First-principles data

crystal & space group & case & experiment & theory & result \\
\hline
AlY2N3 & P-3m1, no. 164 & - & - & DFT-PBEsol & D_calc 5.551 g/cc; average nearest-neighbor distance 2.281 Å; lattice parameter a 3.284 Å; c 7.902 Å; average Y-site bond length (6 nearest neighbors) 2.370 Å \\
B2 RuSc & - & +0.5% (001) biaxial strain & unstrained RuSc (B2, Pm-3m): density = 7.4 g/cm³ & DFT-PBEsol & D_calc 7.590 g/cc; average nearest-neighbor distance 2.748 Å; shortest Sc–neighbor distance in the first coordination shell 2.748 Å; maximum first-shell Sc–neighbour separation r_max 2.748 Å; strain along the (001) plane normal -0.408 % \\
VTa & Pm-3m, no. 221 & - & - & DFT-PBEsol & D_calc 12.54 g/cc; average nearest-neighbor distance 2.712 Å; mean V–neighbor distance (8 nearest neighbors) 2.712 Å; mean Ta–neighbor distance (8 nearest neighbors) 2.712 Å \\
Cr3Si-type V3Ge & - & - & a = 4.769 Å (beta-W type (A15), X-ray diffraction) & DFT-PBEsol & D_calc 7.183 g/cc; average nearest-neighbor distance 2.423 Å; lattice parameter a 4.706 Å; average Ge-site bond length (12 nearest neighbors) 2.631 Å \\
NbTaW2 & P4/mmm & - & - & DFT-PBEsol & D_calc 16.19 g/cc; average nearest-neighbor distance 2.775 Å; lattice parameter a 4.534 Å; c 3.200 Å; average Nb-site bond length (8 nearest neighbors) 2.775 Å \\
RuVSi & F-43m, no. 216 & - & - & DFT-PBEsol & D_calc 6.600 g/cc; average nearest-neighbor distance 2.450 Å; lattice parameter a 5.659 Å; average Ru-site bond length (8 nearest neighbors) 2.450 Å \\
galena (PbS) & Fm-3m & +1.2% biaxial strain in the (001) plane & unstrained PbS (galena, Fm-3m): density = 7.58 g/cm³ (298 K, approximate) & DFT-r2SCAN & D_calc 7.298 g/cc; average nearest-neighbor distance 2.978 Å; shortest S–neighbor distance in the first coordination shell 2.978 Å; maximum first-shell S–neighbour separation r_max 3.023 Å; strain along the (001) plane normal -0.303 % \\
CaF2 & Fm-3m, no. 225 & - & density = 3.18 g/cm³ (natural), a = 5.46 Å (cubic) & DFT-PBEsol & D_calc 3.245 g/cc; average nearest-neighbor distance 2.350 Å; lattice parameter a 5.426 Å; average Ca-site bond length (8 nearest neighbors) 2.350 Å \\
zinc-blende AlP & F-43m & -1% biaxial strain in the (001) plane & unstrained AlP (cubic, F-43m): density = 2.4 g/cm³ (300 K) & DFT-PBEsol & D_calc 2.379 g/cc; average nearest-neighbor distance 2.360 Å; shortest Al–neighbor distance in the first coordination shell 2.360 Å; maximum first-shell Al–neighbour separation r_max 2.360 Å; strain along the (001) plane normal 1.018 % \\
AlInN2 & Pmc21, no. 26 & - & - & DFT-PBEsol & D_calc 5.527 g/cc; average nearest-neighbor distance 1.958 Å; lattice parameter a 3.295 Å; b-axis lattice constant 5.760 Å; c 5.376 Å; average In-site bond length (4 nearest neighbors) 2.151 Å \\
Bi2YO4I & P4/mmm, no. 123 & - & a = 3.898, c = 9.552 Å (diffraction) & DFT-PBEsol & D_calc 8.042 g/cc; average nearest-neighbor distance 2.424 Å; lattice parameter a 3.897 Å; c 9.488 Å; average I-site bond length (20 nearest neighbors) 3.773 Å \\
RhAg3 & P-6m2, no. 187 & - & - & DFT-PBEsol & D_calc 11.23 g/cc; average nearest-neighbor distance 2.783 Å; lattice parameter a 2.783 Å; c 9.405 Å; average Ag-site bond length (12 nearest neighbors) 2.822 Å \\
AlRhNi & P3m1, no. 156 & - & - & DFT-PBEsol & D_calc 8.260 g/cc; average nearest-neighbor distance 2.464 Å; lattice parameter a 2.710 Å; c 5.962 Å; average Rh-site bond length (12 nearest neighbors) 2.644 Å \\
3R-WSe2 & R3m & - & WSe2 (2H, P63/mmc): density = 9.4 g/cm³ & rev-vdW-DF2 & D_calc 9.157 g/cc; average nearest-neighbor distance 2.544 Å; lattice parameter a 3.305 Å; c 19.66 Å; average Se-site bond length (3 nearest neighbors) 2.544 Å \\
chalcopyrite GaCuTe2 & - & - & density = 5.99 g/cm³ (chalcopyrite), a = 5.99 Å (298 K) & DFT-PBEsol & D_calc 6.015 g/cc; average nearest-neighbor distance 2.568 Å; lattice parameter a 5.989 Å; c 11.96 Å; average Te-site bond length (4 nearest neighbors) 2.593 Å \\
ZnAl2O4 spinel & Fd-3m & +1.6% uniaxial strain along [001] & unstrained ZnAl2O4 (gahnite, Fd-3m): density = 4.55 g/cm³ (given as specific gravity) & DFT-PBEsol & D_calc 4.564 g/cc; average nearest-neighbor distance 1.920 Å; shortest O–neighbor distance in the first coordination shell 1.915 Å; maximum first-shell O–neighbour separation r_max 1.953 Å; mean transverse strain ε_trans -0.555 % \\
rock-salt TaC & - & - & density = 14.65 g/cm³ (NaCl type, X-ray), a = 4.455 Å (face-centred cubic) & DFT-PBEsol & D_calc 14.64 g/cc; average nearest-neighbor distance 2.220 Å; lattice parameter a 4.440 Å; mean Ta–neighbor distance (6 nearest neighbors) 2.220 Å \\
CdZn3Se4 & P-43m, no. 215 & - & - & DFT-PBEsol & D_calc 5.452 g/cc; average nearest-neighbor distance 2.473 Å; lattice parameter a 5.751 Å; mean Zn–neighbor distance (4 nearest neighbors) 2.455 Å; mean Cd–neighbor distance (4 nearest neighbors) 2.604 Å \\
HfZrN2 & R-3m, no. 166 & - & - & DFT-PBEsol & D_calc 10.68 g/cc; average nearest-neighbor distance 2.246 Å; lattice parameter a 3.192 Å; c 15.74 Å; average Hf-site bond length (6 nearest neighbors) 2.230 Å \\
BNO4 & I-4 & - & - & DFT-PBEsol & D_calc 3.050 g/cc; average nearest-neighbor distance 1.396 Å; lattice parameter a 4.014 Å; c 6.004 Å; average N-site bond length (4 nearest neighbors) 1.380 Å \\
GaAl2N3 & P-3m1, no. 164 & - & - & DFT-PBEsol & D_calc 5.302 g/cc; average nearest-neighbor distance 2.042 Å; lattice parameter a 2.902 Å; c 7.114 Å; average Al-site bond length (6 nearest neighbors) 2.035 Å \\
LiGaAl & P63/mmc & - & - & DFT-PBEsol & D_calc 3.450 g/cc; c 5.999 Å \\
ZnCsPS4 & I-4, no. 82 & - & - & DFT-PBEsol & D_calc 2.916 g/cc; average nearest-neighbor distance 2.278 Å; lattice parameter a 6.912 Å; c 8.524 Å; average Cs-site bond length (4 nearest neighbors) 3.263 Å \\
CuTaW2 & P4mm & - & - & DFT-PBEsol & D_calc 16.78 g/cc; average nearest-neighbor distance 2.683 Å; lattice parameter a 3.209 Å; c 5.884 Å; average Cu-site bond length (14 nearest neighbors) 2.869 Å \\